Within GGA-PBE, cubic RuSe2 is found to have an E_f of -0.41 eV atom⁻¹. In experiments on it, the formation enthalpy is -170.55 kJ/mol. Within PET-OMat (a learned potential that was trained on PBE), at its own relaxed structure and not DFT's, Pd2In3 (P-3m1) is found to have a cell volume per atom of 20.8 Å³/atom. Within r²SCANh, jalpaite (Ag3CuS2) is found to have a computed VBM–CBM gap of 1.04 eV. Experiment gives Ag3CuS2 (I41/amd) an optical gap of 1.05 eV (at room temperature, by diffuse reflectance, on a powder). B33 ZrPt was studied in HSE06 hybrid DFT, where its E_f equals -1.25 eV atom⁻¹. Measurements on it find a formation enthalpy of -190 kJ/mol.